trigonal PbMn$_{2}$F$_{6}$ (lead manganese fluoride) (space group P-31m) | r2SCAN+U (remark: the magnetic order is undecided) | maximum on-site magnetic moment 4.27 μ_B | saturation magnetisation μ_0M_s 0.00 T | energetic preference for ferromagnetism over the lowest-lying alternative ordering 0.0 meV per magnetic atom
Gd15YCu16O48 (space group R3) | HSE06 hybrid DFT | computed bandgap energy 2.05 eV
hexagonal NbS (niobium monosulfide) (space group P-6m2), (0001) surface plane | r2SCAN+rVV10 | workfunction 5.21 eV
hexagonal Hf$_{5}$Al$_{3}$N (hafnium aluminum nitride) (space group P6$_{3}$/mcm), Cu$_{\mathrm{i}}$ center | r2SCAN meta-GGA | binding energy of an extra copper atom to the host lattice -1.31 eV | partial atomic volume of a single added Cu atom 11.8 Å^3 | net cell magnetic moment change ΔM for one added Cu atom 0.00 μ_B
Nb2Te3 (space group C2/m), interstitial Al | r2SCAN+rVV10 | binding energy of an extra aluminum atom to the host lattice -0.90 eV | voltage on addition of one Al atom -0.30 V | partial atomic volume of a single added Al atom 29.2 Å^3 | net cell magnetic moment change ΔM for one added Al atom 0.00 μ_B
Hg3BeSe4 (space group I-42m) | HSE06 hybrid DFT | computed E$_{g}$ (direct) 0.76 eV | bandgap calculated with spin–orbit coupling (SOC) 0.63 eV
rhombohedral BaCN$_{2}$ (barium cyanamide) (space group R-3c) | derived from HSE06, and from the study of self-trapping (r2SCAN, with the carrier's self-interaction removed), with any spin-orbit correction | computed bandgap with any SOC correction, minus the depth of the hole polaron level 1.96 eV
tetragonal BaAl$_{3}$Si (barium aluminum silicide) (space group I4mm) | r2SCAN meta-GGA | E$_{f}$ -0.28 eV per atom
rock-salt neodymium monoselenide | r2SCAN+rVV10 (remark: 4f moments left out) | total magnetic moment per atom 0.00 μB/atom
tetragonal intermetallic Zr$_{4}$CoAg(100) slab (space group P4/mcc), spin-restricted | r2SCAN meta-GGA | surface formation energy 1.29 J/m2
orthorhombic SrHfO$_{3}$ (strontium hafnate) (space group Pnma) | G0W0 with spin-orbit coupling | computed bandgap energy 6.47 eV; vs experiment: SrHfO3 (Pnma): band gap 6.1 eV (film, spectroscopic ellipsometry)
orthorhombic Sc$_{3}$AlC$_{4}$ (scandium aluminum carbide) (space group Immm) | GGA-PBEsol | total magnetic moment per atom 0.00 μB/atom
tetragonal intermetallic PuSn$_{2}$ (space group I4$_{1}$/amd) | r2SCAN meta-GGA | ρ 10.16 g/cm^3 | E$_{compound}$ − E$_{competing}$ phases 10 meV/atom | atomization energy per atom 3.74 eV per atom | DOS at E$_{F}$ 0.95 per eV per atom
monoclinic Cu$_{4}$FeGe$_{2}$S$_{7}$ (space group C2) | r2SCAN meta-GGA | E$_{f}$ -0.45 eV per atom
Pb4CrSn11Te16 (space group I4/mmm) | r2SCAN+rVV10 | maximum on-site magnetic moment 3.94 μ_B | saturation magnetisation μ_0M_s 0.05 T | magnitude of the spin polarization at the Fermi level 96 % | energetic preference for ferromagnetism over the lowest-lying alternative ordering 6 meV per magnetic atom
tetragonal MgTi$_{4}$N$_{5}$ (magnesium titanium nitride) (space group I4/m) | r2SCANh | volume 9.4 A^3/atom
monoclinic BiMg$_{2}$O$_{4}$ (bismuth magnesium oxide) (space group C2/m), (11-1) surface plane | r2SCAN meta-GGA | surface formation energy 0.40 J/m2
Fe4Co3 (space group R-3m) | r2SCAN meta-GGA | bulk modulus K 198 GPa
dolomite-type CaSn(BO$_{3}$)$_{2}$ | r2SCAN+U | volume 11.0 A^3/atom; vs experiment: volume 10.96 Å³/atom (diffraction)
HgSnAs2 (space group I-42d), face: (1 0 2) | r2SCAN+rVV10 | Wulff-averaged surface energy 0.57 J/m2 | Wulff area fraction of the main facet family 42 % | flatness of the Wulff construction 1 | elongation of the Wulff shape 1.03 | equilibrium morphology sphericity 0.96 | formation energy ΔE$_{f}$ for a 5 nm crystallite 0.091 eV per atom
Sc5HfN6 (space group C2/m) | r2SCAN meta-GGA | elongation of the Wulff shape 1 | flatness of the Wulff construction 1 | Wulff-averaged surface energy 1.457 J/m2 | formation energy ΔE$_{f}$ for a 5 nm crystallite -2.042 eV per atom | equilibrium morphology sphericity 0.81
BaRhSb2 (space group Cmcm) | r2SCAN meta-GGA | total magnetic moment per atom 0.00 μB/atom
hexagonal Fe$_{3}$GeTe$_{2}$ (FGT) (space group P6$_{3}$/mmc) | r2SCAN meta-GGA (remark: the magnetic order is undecided) | maximum on-site magnetic moment 2.80 μ_B | saturation magnetisation μ_0M_s 0.68 T | magnitude of the spin polarization at the Fermi level 28 % | energetic preference for ferromagnetism over the lowest-lying alternative ordering 4 meV per magnetic atom; vs experiment: ordered moment 1.625 μB (for Fe, saturation moment per Fe at 0 K), saturation moment per atom 0.7391 μB (2 K, vibrating-sample magnetometry)
LiInO2 (space group I41/amd) | the study of doping limits (r2SCAN, against HSE06's band edges) | E$_{pin}$(p-type) − E$_{VBM}$ 1.28 eV | n-type pinning energy below the CBM -0.04 eV | lower of the n-type and p-type doping limits -0.04 eV
trigonal LaMgAuP$_{2}$ (lanthanum magnesium gold phosphide) (space group P3m1), (10-11) surface plane | r2SCAN meta-GGA (remark: may be polar) | surface formation energy 0.62 J/m2
V6CoGa (space group Pm-3) | r2SCAN meta-GGA | volume 12.8 A^3/atom
orthorhombic CdBeTe$_{2}$ (cadmium beryllium telluride) (space group Pna2$_{1}$), (100) surface plane | r2SCAN+rVV10 | surface formation energy 0.41 J/m2
triclinic GdWO$_{4}$Br (gadolinium bromotungstate) (space group P-1) | a search for hops corrected in HSE06 (with a learned potential, which alone relaxed some or all structures) | copper interstitial migration energy along the most favorable pathway (HSE06) 0.545 eV
PbMgCdO4 (space group P4122) | r2SCAN+rVV10 | total magnetic moment per atom 0.00 μB/atom
monoclinic ordered Zr$_{0.75}$Ti$_{0.25}$GeO$_{3}$ (space group Pm) | r2SCAN meta-GGA | computed bandgap energy 2.88 eV
tetragonal CaHg$_{2}$ZnTe$_{4}$ (calcium mercury zinc telluride) (space group I-4) | r2SCAN+rVV10 | total magnetic moment per atom 0.00 μB/atom
rhombohedral Bi$_{2}$GeTe$_{4}$ (space group R-3m) | r2SCAN+rVV10 | bulk modulus K 32 GPa